DFT results

Within SCAN, ICl (P2_1/c) is found to have a formation energy of -0.25 eV atom⁻¹. In the lab, it shows a formation enthalpy of -8.03 kcal/mol (298 K). Within r2SCAN meta-GGA, quartz-type GaAsO4 is found to have a formation energy of -1.65 eV atom⁻¹. Experimentally, it has a formation enthalpy of -240.6 kcal/mol, or -1.739 eV/atom (298 K). Within HSE06+D3, K2Ce(PO4)2 (I41/amd) is found to have a formation energy of -2.73 eV atom⁻¹. Within r2SCAN meta-GGA, α-Cd3P2 (P4_2/nmc) is found to have a formation energy of -0.15 eV atom⁻¹. As measured, Cd3P2 (P42/nmc) has a formation enthalpy of -27.4 kcal/mol (298 K). hexagonal CrSi2 was studied in PBE+D3, where its formation energy equals -0.50 eV atom⁻¹. In experiments on it, the formation enthalpy is -80 kJ/mol, or -0.276 eV/atom (298 K). LaRu4P12 (Im-3) was studied in RPBE, where its formation energy equals -0.65 eV atom⁻¹. Within r2SCAN+D4, cubic perovskite CaZrO3 is found to have a formation energy of -3.44 eV atom⁻¹. In the lab, CaZrO3 (Pnma) shows a formation enthalpy of -1766.9 kJ/mol (298 K). Within PBE+D3, GaCl3 (C2/m) is found to have a formation energy of -1.21 eV atom⁻¹. In the lab, it shows a formation enthalpy of -525 kJ/mol (298 K, thermochemical tables). Within MS2, C15 LaRu2 is found to have a formation energy of -0.06 eV atom⁻¹. Within HSE06, corrected for spin-orbit coupling, Bi3FeMo2O12 (C2/c) is found to have a formation energy of -1.55 eV atom⁻¹. Within B3LYP, K4Nb6O17 (Pna2_1) is found to have a formation energy of -2.86 eV atom⁻¹. Ta2AlC MAX phase was studied in optB86b-vdW, where its formation energy equals -0.57 eV atom⁻¹. CsVO3 (Pbcm) was studied in vdW-DF3-opt2, where its formation energy equals -2.53 eV atom⁻¹. Within PBE+D3, MgCu2 (Fd-3m) is found to have a formation energy of -0.13 eV atom⁻¹. Measurements on it find a formation enthalpy of -35.1 kJ/mol (cubic, 298 K). Nb3Se5Cl7 (P2_1/m) was studied in DFT-LDA, where its formation energy equals -1.15 eV atom⁻¹. Within DFT (PBEsol), BiCuOSe (P4/nmm) is found to have a formation energy of -0.69 eV atom⁻¹. HoRh (Pm-3m) was studied in MACE-MPA-0 (a learned potential that was trained on PBE), at its own relaxed structure and not DFT's, where its formation energy equals -0.92 eV atom⁻¹. As measured, it has a formation enthalpy of -174 kJ/mol (298 K, high temperature calorimetry). Within DFT (PBE), half-Heusler HfNiSn is found to have a formation energy of -0.63 eV atom⁻¹. Within r2SCAN+U, GdFe3(BO3)4 (R32) is found to have a formation energy of -2.49 eV atom⁻¹. bytízite (Cu3SbSe3) was studied in rVV10, where its formation energy equals -0.10 eV atom⁻¹. In experiments on it, the formation enthalpy is -164 kJ/mol, or -0.2428 eV/atom (298 K, EMF). CuSCN (Pbca) was studied in vdW-DF-cx, where its formation energy equals 0.18 eV atom⁻¹. BaCuSeF (P4/nmm) was studied in r2SCAN+D4, where its formation energy equals -2.25 eV atom⁻¹. Within optB88-vdW, Ba6Al4(B6O13)(B6O14)(BO3)2 (P-1) is found to have a formation energy of -2.98 eV atom⁻¹. 1T-TiS2 (P-3m1) was studied in SCAN, where its formation energy equals -1.51 eV atom⁻¹. Experiment gives it a formation enthalpy of -407.1 kJ/mol, or -1.406 eV/atom (hexagonal, 298 K).